Calculated properties

ScTa₃N₆ (Ia3̄) was studied in DFT-r2SCAN, where its volume per atom equals 11.7 Å³/atom.
As measured, Al2SiO5 (P-1) has a volume of 9.17 Å³/atom (298 K, diffraction). Within DFT-r2SCAN, Al₂SiO₅ (P4₂/mnm) is found to have a volume per atom of 13.6 Å³/atom.
Within DFT-r2SCAN, Li₅NbO₄ (P1̄) is found to have a calculated lowest direct bandgap of 1.26 eV.
Within DFT-r2SCAN, ZrMnAu₂ (P6₃/mmc) is found to have a net magnetization of 0.00 μB per atom.
Within DFT-r2SCAN, a (010) slab of SiB₅C (Cm) is found to have a surface energy γ of 3.68 J m⁻².
VPd2Cu (Pmmm) was studied in DFT-r2SCAN, where its D_calc equals 9.83 g/cm3, its decomposition energy ΔE_d (compound minus competing phases) equals 6 meV atom⁻¹, its cohesive energy per atom equals 4.42 eV atom⁻¹ and its N(E_F) equals 0.55 per eV per atom.
Within r2SCAN+rVV10, CoScVS₄ (P4₁22) is found to have a net magnetization of 0.14 μB per atom.
Within r2SCAN+U+rVV10, Mn2VO(PO4)2 (I4cm) is found to have a maximum on-site magnetic moment of 4.04 μ_B, a volume magnetization μ_0M of 0.00 T and an energy gain of the FM state over the most stable alternative spin configuration of -9 meV per magnetic atom.
Within DFT-PBEsol, Ni3PdH (Pm-3m) is found to have an incompressibility of 220 GPa.
AlSn2Bi (R-3m) was studied in r2SCAN+rVV10, where its D_calc equals 7.27 g/cm3, its decomposition energy ΔE_d (compound minus competing phases) equals 168 meV atom⁻¹, its cohesive energy per atom equals 3.14 eV atom⁻¹ and its N(E_F) equals 0.48 per eV per atom.
LaMnSnO5 (P31m) was studied in r2SCAN+U, where its formation energy equals -2.57 eV atom⁻¹.
SrMnFe4O8 (P-31m) was studied in r2SCAN+U, where its D_calc equals 4.59 g/cm3.
A (11̄1) slab of Cu₇Ge₈Sb₅S₂₄ (P1) was studied in r2SCAN+rVV10 (remark: may be polar), where its surface energy γ equals 0.47 J m⁻².
Within DFT-r2SCAN, HfTi₈PbSi₂C₆ (R3m) is found to have a γ at τ_max of 4 % and a theoretical shear strength of the (001) planes in the a direction of 4.6 GPa.
Ti₂VAl (Cmcm) was studied in DFT-r2SCAN, where its net magnetization equals 0.47 μB per atom.
In₂B (P1̄) (spin-restricted) was studied in DFT-r2SCAN, where its volume per atom equals 21.5 Å³/atom.